Computed values

| Formula | Symmetry | System | expt. | Method | Remark | Result |
|---|---|---|---|---|---|---|
| NbO (niobium oxide) | Pm-3m | - | - | optB88-vdW | - | electronic density of states near the Fermi level (within about 0.4 eV) 0.418 states/eV per atom |
| alpha-cristobalite SiO2 (001) surface | P41212 | 12.3 Å film | bulk SiO2 (P42/mnm): optical gap 8.75 eV (single crystal, 290 K, optical absorption threshold) | r2SCAN meta-GGA | - | computed Eg^dir 4.439 eV |
| Ru4Ni | Immm | (001) surface, 19.6 Å film | - | r2SCAN meta-GGA | - | surface energy 2.80 J m⁻² |
| Y8Sn5Bi intermetallic | I-4 | V_Y^{0} defect (site 1 of 2), 28-atom cell, from the pure elements | - | GGA-PBEsol | - | E_f 2.32 eV |
| Sr2BaSi3O9 | R3m | - | - | rigid-ion Morse (force field) | - | transverse acoustic velocity vT in polycrystalline form 3.560 km s⁻¹; Debye characteristic temperature from elastic data 521.8 K |
| stannite CdCu2GeTe4 | - | Y_Cd defect, 1 in 4 | - | TPSSh | - | computed widest band gap in the vicinity of the Fermi level 0.213 eV; computed energy gap between occupied and unoccupied states 0.000 eV |
| Ti3ZnN (titanium zinc nitride) | P63/mmc | V_Ti^{0} defect, 30-atom cell, from the pure elements | - | GGA-PBEsol | - | E_f 3.43 eV |
| Ca2MgNi2 intermetallic | Immm | (100) face, 8.3 Å film | - | GGA-PBEsol | - | WF 3.19 eV |
| MoTa2Si2C5 | P3m1 | Nb_Ta defect (site 1 of 2), 12.5% Nb | - | r2SCAN meta-GGA | - | lattice parameter along the a axis 3.216 Å; c 13.79 Å; mean dopant-site bond length (CN = 4) 2.106 Å; per-atom volume change ΔV/V0 0.038 % |
| BaNi2Al9 intermetallic | P6/mmm | Fe_Al defect (2-fold site), 1 in 18 | - | r2SCAN meta-GGA | - | electronic density of states near the Fermi level (within about 0.4 eV) 0.311 states/eV per atom; degree of spin polarisation around EF -18.38 %; total spin magnetic moment of the cell 3.056 μ_B; highest spin moment of any atom 2.796 μ_B |
| Sr2CuGa | R3m | (11-20) surface, 8.7 Å film | - | GGA-PBEsol | - | WF 2.92 eV |
| Pd3Al | I4/mcm | Pb substituting for Al, 1 in 8 | - | r2SCAN+SOC | doubtful: it includes the strain energy of another functional's geometry | ΔE_sub 1.83 eV |
| ordered Sc0.125Ga0.125Al0.75N | Pm | V_N^{0} defect (site 4 of 8), 32-atom cell, from the pure elements | - | PET-OMat-S (machine-learned potential) | - | E_f 3.43 eV |
| Hf2WPt intermetallic | Cmmm | - | - | GGA-PBEsol | - | computed electronic band gap 0.00 eV |
| Pd5SnSe2 (palladium tin selenide) | - | Mn_Pd defect (10-fold site) in a sheet, 1 in 20 | - | r2SCAN meta-GGA | doubtful | WF 4.95 eV |
| Sr2CoNbO6 | Fm-3m | As substituting for O, 1 in 24 | - | GGA-PBEsol | doubtful | ΔE_sub 8.00 eV |
| Ti3Ir2Pt intermetallic | P4/mmm | (110) face, 8.1 Å film | - | r2SCAN meta-GGA | - | surface energy 2.30 J m⁻² |
| RbZn4As3 | P4/mmm | neutral As vacancy (8-fold site), 32-atom cell, from the pure elements | - | WC | doubtful: it includes the strain energy of another functional's geometry | E_f 1.98 eV |
| Ru4Ir5 intermetallic | I4/mmm | - | - | r2SCAN meta-GGA | - | lattice parameter along the a axis 8.095 Å; c 3.815 Å; mass per unit volume 18.14 g cm⁻³; ⟨dNN⟩ 2.661 Å; min. internuclear distance 2.634 Å |
| FeCo3B4 | Pm | - | - | r2SCAN+rVV10 | - | formation enthalpy -0.28 eV per atom |
| Cr2Sn3Si | C2 | - | - | GGA-PBEsol | not the ground state | mean Si–neighbor distance (10 nearest neighbors) 2.924 Å; mean Sn–neighbor distance (10 nearest neighbors) 2.950 Å |
| Hf2TiS5Se | Cm | sheet, 2 layers | - | HISS | - | ionization potential (IP) 6.88 eV |
| NbAu2 | P6/mmm | Bi substituting for Nb, 1 in 9 | - | HSE06 hybrid DFT | - | electronic density of states near the Fermi level (within about 0.4 eV) 0.370 states/eV per atom |
| stannite ZnCu2GeSe4 | I-42m | Sn_Se defect, 1 in 16 | - | r2SCAN+D3(BJ) | - | ΔE_sub 2.17 eV |
| ScTiNi intermetallic | P-62m | Mg_Sc defect, 1 in 9 | - | r2SCAN meta-GGA | - | ΔE_sub 0.65 eV |
| Y6RhTe2 (yttrium rhodium telluride) | P31m | Cl_Te defect, 1 in 6 | - | GGA-PBEsol | doubtful: this method may have relaxed the cell to another structure than the given one | electronic density of states near the Fermi level (within about 0.4 eV) 1.007 states/eV per atom |
| InSiTe3 | C2/m | - | - | r2SCAN+D3(BJ)+SOC | - | average electron effective mass 0.58 m_e |
| MoIr3 | P63/mmc | (10-10) surface, 14.2 Å film | - | r2SCAN meta-GGA | - | electronic density of states near the Fermi level (within about 0.2 eV) 0.716 states/eV per atom |
| Sr2CaAu intermetallic | Pnma | (010) face, 15.5 Å film | - | HSE12s | doubtful: it includes the strain energy of another functional's geometry | surface energy 0.42 J m⁻² |
| Zr2CuAl5 intermetallic | Pbam | Ta_Zr defect, 1 in 8 | - | DFT-LDA | - | electronic density of states near the Fermi level (within about 0.4 eV) 0.279 states/eV per atom |
| Mg5Ga2 intermetallic | C2/c | Cd_Ga defect, 1 in 8 | - | GGA-PBEsol | - | lattice parameter along the a axis 9.192 Å; cell length b 13.61 Å; c 5.991 Å; mean dopant-site bond length (CN = 10) 2.962 Å; per-atom volume change ΔV/V0 1.097 % |
| Ta2Zr4Si4C | C2/m | - | - | AM05 | doubtful: it includes the strain energy of another functional's geometry | formation enthalpy -0.48 eV per atom |